Computed values

With PET-MAD-S 1.6 (machine-learned potential), we obtain for NbVO5 (010) (Cm) (t_film = 7.4 Å) a γ_surf of 0.45 J/m².
With DFT-PBE, we obtain for a slab cut parallel to the (0001) plane of AgCu3O2 (approximately 12 Å thick, indexed in the unit cell of the ordered structure) a length of lattice vector a of 5.708 angstrom and an average nearest-neighbor distance of 1.922 angstrom.
Calculations on the (11-20) surface of K4ZnAs2 (R-3m) (5.7 Å film) with DFT-r2SCAN (remark: doubtful: it includes the strain energy of another functional's geometry) yield a γ_surf of 0.28 J/m².
Calculations on NiAgIn3 (P3m1) with DFT-PBE yield a heat of formation of -0.05 eV/atom.
With DFT-PBE, we obtain for Cs2ZrF6 (10-10) (P-3m1) (t_film = 21.4 Å) (remark: doubtful: it includes the strain energy of another functional's geometry) a γ_surf of 0.08 J/m².
Calculations on In4Al2Ga2S3Se5 (Pm) with PBE+D3(BJ) yield a computed energy band gap of 0.90 eV.
With DFT-PBEsol, we obtain for Co2Ge (Pnma) a length of lattice vector a of 4.960 angstrom, a unit-cell parameter b of 3.779 angstrom, a length of lattice vector c of 7.149 angstrom, a mass per unit volume of 9.443 g/cm^3, an average nearest-neighbor distance of 2.348 angstrom and a min. internuclear distance of 2.331 angstrom. Measurements on it find a = 5.02, b = 3.82, c = 7.26 Å (orthorhombic Co2Si-type, XRD, on the paper's own axes). Measurements on Co2Ge (hexagonal, P63/mmc) find a density of 8.91 g/cm³.
Calculations on SrCu2As2 (101) (I4/mmm) (t_film = 7.7 Å) with DFT-r2SCAN (remark: doubtful: it includes the strain energy of another functional's geometry) yield a γ_surf of 0.66 J/m².
With DFT-PBEsol, we obtain for AuCd3 (111) (Pm-3m) (t_film = 4.9 Å) (remark: doubtful) a density of states within about 0.2 eV of the Fermi energy of 0.527 states/eV per atom.
With DFT-PBEsol, we obtain for GaBSb2 (11-20) (R3m) (t_film = 8.0 Å) an E_vac − E_CBM of 4.40 eV.
Calculations on AlB2-type VB2 (P6/mmm) with DFT-PBEsol yield a density of states within about 0.4 eV of the Fermi energy of 0.402 states/eV per atom.
Calculations on ordered Zr0.25Ti0.75 (P63/mmc) with EAM (force field) yield a cell volume per atom of 18.9 Å³ per atom.
With LAK, we obtain for a neutral V_Se center (next to 3 Sb) in a sheet of GeSb2Se2Te2 (relative to the pure elements, supercell of 28 atoms) (remark: doubtful: it includes the strain energy of another functional's geometry) an E_form of 1.45 eV.
Calculations on InGa4P3As2 (Cm) with HSE06@PBE yield a computed direct gap Eg,dir of 1.629 eV.
Calculations on a neutral W vacancy in WMoSe3Te (P3m1) (24-atom cell) with HSEsol (remark: doubtful: the moment doesn't fit the electron count, so bands are partly filled on this k-mesh) yield a computed energy separation between the highest filled and lowest empty states of 0.000 eV, a net μ_spin per cell of 1.5 Bohr magnetons and a maximum spin magnetic moment on a single atom of 0.210 Bohr magnetons.
Calculations on AlCu (11-20) (R-3m) (t_film = 5.6 Å) with EAM (force field) yield a γ_surf of 1.43 J/m².
With rev-vdW-DF2, we obtain for a nanosheet of graphite (C) (P63/mmc) (2 layers thick) an average nearest-neighbor distance of 1.425 angstrom, a thickness d from the bottommost to the topmost atom of 3.365 angstrom and an average spacing between adjacent layers of 3.364 angstrom.
With PET-OMat-S (machine-learned potential), we obtain for W2MoSi4Ge2 (C2) a minimum optical phonon frequency ω_min at the Γ point (imaginary modes negative) of 125.5 cm-1.
Calculations on Ba2TaSnO6 (Fm-3m) with MACE-MPA-0 (machine-learned potential) yield a shear modulus (VRH average) of 62.07 GPa, a Young's modulus (Voigt–Reuss–Hill average) of 151.7 GPa, a maximum zone-centre vibrational frequency of the computational cell of 615.7 cm-1, an isotropic Poisson ratio (VRH) of 0.222, a polycrystalline P-wave velocity of 4.900 km/s and a S-wave velocity of the polycrystalline material of 2.928 km/s.
Calculations on InGa2Al2As4P (Cm) with DFT-PBE yield a heat of formation of -0.39 eV/atom.
With DFT-PBE, we obtain for CdZnSe2 (Pmn21) a length of lattice vector a of 4.198 angstrom, a unit-cell parameter b of 8.464 angstrom, a length of lattice vector c of 5.956 angstrom, a mass per unit volume of 5.268 g/cm^3, an average nearest-neighbor distance of 2.527 angstrom and a Zn–neighbour distance averaged over the 4 closest atoms of 2.501 angstrom.
With DFT-r2SCAN, we obtain for a P_O center (next to 2 Si and 1 Ti) in TiGeSi2O8 (Immm) (substituted fraction x = 1/24) a net μ_spin per cell of 1 Bohr magnetons and a maximum spin magnetic moment on a single atom of 0.391 Bohr magnetons.
Calculations on a neutral V_Sb center in AlSb (32 atoms per supercell) with HSEsol (remark: doubtful) yield a net μ_spin per cell of 0.500 Bohr magnetons and a maximum spin magnetic moment on a single atom of 0.024 Bohr magnetons.
With PET-OMAD-S (machine-learned potential), we obtain for the (11-20) surface of MgSnN2 (P-6m2) (3.7 Å film) a γ_surf of 1.13 J/m².
With RPBE, we obtain for the (001) surface of SnGeO4 (P21/c) (9.8 Å film) a computed energy band gap of 0.80 eV.
With PBE+D3(BJ), we obtain for a nanosheet of ZrAsBr (P3m1) (5 layers thick) an average nearest-neighbor distance of 2.688 angstrom, a thickness d from the bottommost to the topmost atom of 28.28 angstrom and an average spacing between adjacent layers of 6.246 angstrom.
With DFT (LDA), we obtain for the (110) surface of L10 MnGa (P4/mmm) (11.3 Å film) a magnetic moment of 1.17 μB per atom.
Calculations on TaNb2CN2 (Imm2) with DFT-PBE (remark: without LO-TO splitting) yield a highest optical phonon frequency at Γ of 717 cm-1.
Calculations on a Ga_Mg center in ordered Mg0.75Zn0.25O (Pm-3m) (substituted fraction x = 1/12) with DFT-PBEsol (remark: doubtful) yield a net μ_spin per cell of 0.316 Bohr magnetons and a maximum spin magnetic moment on a single atom of 0.029 Bohr magnetons.
With DFT-r2SCAN, we obtain for TiTa2N3 (001) (I4/mmm) (t_film = 13.0 Å) a density of states within about 0.2 eV of the Fermi energy of 0.418 states/eV per atom.
With vdW-DF-C09, we obtain for the (010) surface of ZrGa2 (Cmmm) (6.5 Å film) a work function φ of 3.81 eV.
Calculations on N substituting for O (next to 2 Zr) in HfZrO4 (P-4m2) (1 in 16) with LAK yield a net μ_spin per cell of 1 Bohr magnetons and a maximum spin magnetic moment on a single atom of 0.512 Bohr magnetons.